DFT results

| Compound | Symmetry | System | measured | Functional | Result |
|---|---|---|---|---|---|
| trigonal Zn<sub>5</sub>MgTe<sub>6</sub> | P-31m | - | - | r²SCAN | formation energy -0.33 eV per atom |
| monoclinic NbWS<sub>2</sub>Te<sub>2</sub> | Cm | - | - | OFR2 | density of states within about 0.4 eV of the Fermi level 0.457 states/eV per atom |
| NaHF2 | Pnnm | - | - | HSE06 | calculated band gap 9.50 eV |
| monoclinic In<sub>4</sub>MgCaO<sub>8</sub> | Pm | - | - | PBEsol | mean electronic relative permittivity 4.248; long-wavelength refractive index (mean over directions) 2.061 |
| CsCl-type LiPd | - | - | volume = 13.19 Å³/atom (diffraction) | LDA | volume 12.2 Å³ per atom |
| orthorhombic barium orthosilicate (Ba<sub>2</sub>SiO<sub>4</sub>) | Fddd | in the Sr<sub>2</sub>SiO<sub>4</sub> lattice | - | HSE06 | calculated band gap 6.09 eV |
| double perovskite strontium aluminum tantalate | Fm-3m | - | - | HSE06 | volume 11.8 Å³ per atom |
| cubic PbZr<sub>3</sub>Sr<sub>4</sub>O<sub>12</sub> | Im-3m | - | - | r²SCAN+rVV10 | electron effective mass 0.37 electron masses |
| monoclinic lithium orthotantalate (Li<sub>3</sub>TaO<sub>4</sub>) | C2/m | (001) biaxial strain, ε = +2% | unstrained Li3TaO4 (alloy, Fm-3m): band gap = 4.65 eV | PBEsol | calculated band gap 2.82 eV |
| orthorhombic Mg<sub>3</sub>Cd<sub>2</sub>S<sub>3</sub>Se<sub>2</sub> | Imm2 | - | - | r²SCAN | calculated smallest direct gap 2.375 eV |
| monoclinic Sc<sub>6</sub>As<sub>2</sub>PSe<sub>3</sub> | C2/m | - | - | LDA | density of states within about 0.4 eV of the Fermi level 0.387 states/eV per atom |
| tetragonal copper(I) fluoride (CuF) | I4/mmm | - | - | HSE06 | largest spin moment on one atom 0.000 μB |